First-principles data

Calculations on orthorhombic Hf₅C₄N [Immm, orthorhombic] with PET-OMat-S (machine-learned potential) yield a formation energy of -1.2 eV per atom.
With HSE06, we obtain for the (101) surface of tetragonal Hf₂Ge (hafnium germanide) [I4/mcm, tetragonal] (10.2 Å film) a theoretical band gap of 0.0 eV. In the lab, bulk Hf2Ge (I4/mcm) shows a band gap of 0 eV (metallic, no gap).
With HSE06, we obtain for Rh substituting for Sr in tetragonal SrHfO3 [I4/mcm] (1 in 6) (remark: doubtful: it includes the strain energy of another functional's geometry) a substitution energy of 8.1 eV.
With AM05, we obtain for a (001) thin film of Ni₂PtF₈ (nickel platinum fluoride) (about 8 Å thick (on the ordered crystal's own axes), with Cl for the outermost F) an ionization potential of 6.4 eV.
With LDA, we obtain for a Ru substitutional on Rh (RuRh) in rhombohedral intermetallic Sc₄RhNi₂Zn [R3̄m, rhombohedral] (1 in 4) a density of states within about 0.4 eV of the Fermi level of 0.682 states/eV per atom.
Calculations on a Na substitutional on Mg (NaMg) (site 1 of 2) in beta-MgMoO₄ (1 in 8) with r2SCAN+rVV10 yield a theoretical widest gap near the Fermi level of 3.000 eV and a theoretical gap between filled and empty levels of 0.845 eV. As measured, undoped MgMoO4 (C2/m) has a band gap of 4.97 eV (single crystal, optical absorption edge).
Calculations on a neutral Sr vacancy defect (VSr) in hexagonal intermetallic SrMg₃Ag₂ [P6/mmm, hexagonal] (36-atom cell, from the pure elements) with PBEsol yield a formation energy of 2.7 eV.
With HSE06, we obtain for a (100) thin film of intermetallic ScNiSn (about 10 Å thick, with Ge for the outermost Sn) a density of states within about 0.2 eV of the Fermi level of 0.372 states/eV per atom.
Calculations on a neutral F vacancy defect (VF) (3-fold site) in beta-BiF₃ (32-atom cell) with PBEsol yield a theoretical widest gap near the Fermi level of 3.275 eV and a theoretical gap between filled and empty levels of 0.000 eV.
Calculations on a neutral Rh vacancy (5-fold site) in Ca2Rh3PtSn4 [P-4m2] (30-atom cell, from the pure elements) with SCAN (remark: doubtful: it includes the strain energy of another functional's geometry) yield a formation energy of 1.2 eV.
Calculations on Ca substituting for La in Sr2LaTaO6 [P21/c] (1 in 4) with r2SCAN yield a lattice constant a of 5.871 Å, a lattice constant b of 6.050 Å, a lattice constant c of 10.21 Å, a mean distance from the doped site to its 6 nearest neighbours of 2.351 Å and a change in volume per atom of -1.200 %.
With PBEsol, we obtain for a neutral Mg-on-P antisite defect (MgP) in a sheet of CaMgP₂Se₆ (30-atom cell, from the pure elements) a formation energy of 1.9 eV.
With r2SCAN, we obtain for Y8Co3CuS4 [Cm] a density of 5.348 g/cm³, a mean distance to the nearest neighbour of 2.652 Å, a lattice constant a of 7.777 Å, a lattice constant b of 7.761 Å, a lattice constant c of 11.28 Å and a β of the conventional cell of 99.94 °.
With PBEsol+D3(BJ), we obtain for a 2D form of In₂Si₂TeS₅ (remark: doubtful) an electron affinity of 4.5 eV.
Calculations on a neutral Ni-on-Zr antisite defect (NiZr) (site 3 of 3) in triclinic intermetallic Zr₅Ni₂ [P1̄, triclinic] (28-atom cell) with OFR2 yield a density of states within about 0.4 eV of the Fermi level of 1.127 states/eV per atom.
Calculations on the (100) surface of KCd2F5 [Immm] (3.5 Å film) with PBEsol yield a theoretical smallest direct gap of 3.642 eV.
Calculations on a neutral Zn vacancy in CuZnF5 [C2/c] (28-atom cell) with PBEsol (remark: not the ground state; doubtful: the moment doesn't fit the electron count, so bands are partly filled on this k-mesh) yield a density of states within about 0.4 eV of the Fermi level of 0.382 states/eV per atom, a spin polarisation near the Fermi level of 10.99 %, a net spin moment of the cell of 1.672 μB and a largest spin moment on one atom of 0.277 μB.
Calculations on a neutral B interstitial in Hf3Zr9O4 [R32] (32-atom cell) with r2SCAN yield a largest shift of a host atom of 0.054 Å.
Calculations on monoclinic BaPtAuBiSb [P2₁/m, monoclinic] with PBEsol yield a density of states within about 0.2 eV of the Fermi level of 0.346 states/eV per atom, a shear modulus (Hill average) of 26.65 GPa, a Young's modulus (Hill average) of 71.86 GPa, a Poisson's ratio (Hill average) of 0.348, a longitudinal speed of sound in a polycrystal of 3.207 km/s and a transverse speed of sound in a polycrystal of 1.547 km/s.
With RPA@r2SCAN, we obtain for monoclinic Mg₂SiGeO₆ [C2/m, monoclinic] a formation energy of -2.6 eV per atom.
With WC, we obtain for a Pb substitutional on In (PbIn) in rhombohedral ScCd₃InO₆ (scandium cadmium indium oxide) [R3m, rhombohedral] (1 in 4) (remark: doubtful: the moment doesn't fit the electron count, so bands are partly filled on this k-mesh) a net spin moment of the cell of 0.555 μB and a largest spin moment on one atom of 0.093 μB.
With r2SCAN, we obtain for orthorhombic intermetallic CrFe₂Rh₃ [Cmmm, orthorhombic] (remark: doubtful: it includes the strain energy of another functional's geometry) a formation energy of 0.0 eV per atom.
With HISS, we obtain for the (101) surface of tetragonal HfTi₂Si₂ (hafnium titanium silicide) [P4/mbm, tetragonal] (10.5 Å film) a density of states within about 0.2 eV of the Fermi level of 0.492 states/eV per atom.
Calculations on Ni substituting for W in tetragonal WO3 [P4/ncc] (12.5% Ni) with DSH (remark: doubtful: the cells may differ in a second way, such as a distortion that only some of them made, so their differences needn't come from the stated change) yield a theoretical widest gap near the Fermi level of 1.352 eV, a theoretical gap between filled and empty levels of 1.352 eV and a largest spin moment on one atom of 1.272 μB. In experiments on undoped WO3 (phase not stated), the band gap is 2.8 eV (indirect, approximate).
With PET-OMat-S (machine-learned potential), we obtain for a Sr substitutional on In (SrIn) (4-fold site) in tetragonal InTe (indium telluride) [I4/mcm, tetragonal] (1 in 16) a substitution energy of -1.6 eV.
Calculations on Y6As2SbBi3 [P-1] with r2SCAN yield a density of states within about 0.4 eV of the Fermi level of 0.135 states/eV per atom.
With r2SCAN, we obtain for the (100) surface of orthorhombic Rh₃GeBi₂ [Cmc2₁, orthorhombic] (5.8 Å film) a surface energy of 0.8 J/m².
With r2SCAN+SOC, we obtain for rhombohedral intermetallic BaCu₂Al [R3̄m, rhombohedral] a density of states within about 0.2 eV of the Fermi level of 0.479 states/eV per atom and a mean Fermi velocity of 6.055 10⁵ m/s.
With revTPSS, we obtain for a Li substitutional on In (LiIn) in antiperovskite Sc₃InN (1 in 8) (remark: doubtful: it includes the strain energy of another functional's geometry) a substitution energy of 2.3 eV.
With r2SCAN, we obtain for a Ni substitutional on Al (NiAl) (site 2 of 3) in tetragonal intermetallic La₂PtPd₃Al₄ [P4̄m2, tetragonal] (1 in 16) a lattice constant a of 4.372 Å, a lattice constant c of 10.23 Å, a mean distance from the doped site to its 4 nearest neighbours of 2.567 Å and a change in volume per atom of -0.666 %.
With r2SCAN+rVV10, we obtain for a neutral Mn-on-Y antisite in BaYMnS4 [P21/m] (28-atom cell) a density of states within about 0.4 eV of the Fermi level of 0.261 states/eV per atom, a spin polarisation near the Fermi level of 95.90 %, a net spin moment of the cell of 20 μB and a largest spin moment on one atom of 4.106 μB.
With sX-LDA, we obtain for LaPd6Si4 [P-6m2] a density of states within about 0.4 eV of the Fermi level of 0.405 states/eV per atom.